First-principles data

- TiPdPb (space group #216), Ga substitutional on Pb (Ga_Pb), 1 out of 8: DFT-PBEsol (remark: doubtful) total magnetization of the cell 0.363 μ_B, highest spin moment of any atom 0.053 μ_B
- TiCu₄ZnAl₂ (space group #123), neutral Al vacancy (V_Al) (next to 8 Cu and 4 Ti), 32-atom supercell, elemental reference states: vdW-DF2 (remark: doubtful: it includes the strain energy of another functional's geometry) E_form 1.6 eV
- ZrNbO4 (space group C2/m), neutral Zr vacancy, 36-atom cell, from the pure elements: DFT-PBEsol E_form 3.3 eV
- tetradymite-type Sb2SeTe2 (space group R-3m): rVV10 lattice parameter along the a axis 4.302 Å, lattice parameter c 30.25 Å; vs experimental value: a = 4.188, c = 29.937 Å (302 K, diffraction)
- Tl₂SeBr₆ (space group #87): DFT (LDA) (remark: doubtful) orientationally averaged effective hole mass (harmonic average) 1.633 m0
- Ni₃Cu (space group #12), (010) surface plane, 3.7 Å thick film: DFT-HSE06 (remark: doubtful: the run may have ended in a false, metastable or unconverged electronic or spin state) net magnetic moment μ 0.7 μB/atom
- Mg₃Y₃Au₂Cu (space group #157), neutral Cu-on-Mg antisite (Cu_Mg), 27-atom supercell, elemental reference states: DFT-PBEsol E_form 0.4 eV
- FrMnSb (space group #129): r²SCAN+rVV10 highest spin moment of any atom 4.396 μ_B
- W₂SeTe₃ (space group #187), neutral Se vacancy (V_Se), 48-atom supercell, elemental reference states: r²SCAN+rVV10 E_form 4.1 eV
- Ba₃LaO₄ (space group #12), (010) surface plane, 9.4 Å thick film: DFT-HSE06 (remark: doubtful: it includes the strain energy of another functional's geometry) E_surf 0.7 J m⁻²
- IrCo (space group #166), (0001) surface plane, 8.3 Å thick film: DFT-r2SCAN work function Φ 5.4 eV
- YRh₂GaSi (space group #129): DFT (LDA) DOS within ~0.2 eV of E_F 0.624 states/eV per atom
- Ba₃NbFe₂O₉ (space group #164): DFT-PBEsol K_0 160 GPa
- TaWS₄ (space group #160), As substitutional on S (As_S) (site 4 of 4), 1 out of 16: r²SCAN+SOC (remark: doubtful: it includes the strain energy of another functional's geometry) substitution energy E_sub 2.4 eV
- Au₂Zn₃ (space group #164), (101̄0) surface plane, 11.1 Å thick film: PET-MAD-S 1.6 (machine-learned potential) E_surf 1.2 J m⁻²
- Fe2Pt3Ni3 (space group F222), neutral Ni-on-Pt antisite (next to 4 Fe, 4 Ni and 4 Pt), 32-atom cell: vdW-DF2 DOS within ~0.4 eV of E_F 1.052 states/eV per atom, spin polarisation near the Fermi level -54.02 %, total magnetization of the cell 36.31 μ_B, highest spin moment of any atom 2.937 μ_B
- fluorite-type PtSn₂, W substitutional on Pt (W_Pt), 1 out of 8: DFT-HSE06 (remark: doubtful) substitution energy E_sub 3.6 eV
- GdAuCu4 (space group F-43m), neutral C interstitial, 24-atom cell, from the pure elements: DFT-PBEsol E_form 2.5 eV
- Cu2ZrTeS2 (space group C2/m): DFT-PBEsol Cu₂ZrTe₃–Cu₂ZrS₃ mixing energy (C2/m endmembers as reference) 30.94 meV per atom
- epsilon-Fe₅Al₈: PBEsol+DMFT maximum dynamically screened moment of a d shell in the paramagnetic state 1.314 μ_B, highest instantaneous on-site magnetic moment of the d electrons 2.055 μ_B
- GdTe₂ (space group #129): DFT-PBEsol (remark: doubtful) DOS within ~0.4 eV of E_F 1.328 states/eV per atom
- Pb₂TiRuO₆ (space group #6): DFT-PBEsol (remark: doubtful: it includes the strain energy of another functional's geometry) PbRuO₃–PbTiO₃ mixing energy (P21/m endmembers as reference) 31.66 meV per atom
- SnS2 (space group I41/amd): DFT-r2SCAN lattice parameter along the a axis 7.382 Å, lattice parameter c 10.43 Å
- Co₂Pt₃Ni (space group #123): LAK DOS within ~0.4 eV of E_F 0.794 states/eV per atom, spin polarisation near the Fermi level -65.86 %, highest spin moment of any atom 2.244 μ_B
- Ba3SiO5 (space group P-43m), neutral O vacancy (10-fold site), 36-atom cell: EV93 calculated largest energy gap near the Fermi level 3.001 eV, calculated occupied-unoccupied gap 0.488 eV
- Au5Ag6In3 (space group P3m1): DFT-r2SCAN DOS within ~0.4 eV of E_F 0.280 states/eV per atom
- HfZrMoZn (space group #99), (110) surface plane, 7.1 Å thick film: DFT-r2SCAN calculated bandgap 0.0 eV
- Ga2TeSe (space group P-1), neutral Te vacancy (site 2 of 2), 32-atom cell: MVS calculated largest energy gap near the Fermi level 0.563 eV, calculated occupied-unoccupied gap 0.563 eV; vs experimental value: GaTe0.5Se0.5 (alloy, monoclinic, C2/m): band gap 1.8 eV (nanostructure, photoluminescence)
- Ba₂CuP₂O₈ (space group #12), (001) surface plane, 6.6 Å thick film: DFT-PBEsol (remark: not the ground state) E_surf 0.3 J m⁻²
- Cd3HgS4 (space group P-43m), Cu substituting for Cd, 1 in 12: DFT-PBEsol calculated largest energy gap near the Fermi level 0.392 eV, calculated occupied-unoccupied gap 0.000 eV
- Li₄TaNbV₂S₈ (space group #44): BLYP (remark: doubtful: it includes the strain energy of another functional's geometry) Li₂NbVS₄–Li₂TaVS₄ mixing energy (P6̄m2 endmembers as reference) -0.946 meV per atom
- BSe (space group P-3m1), sheet, 2 layers: HSEsol electron band mass 0.33 m0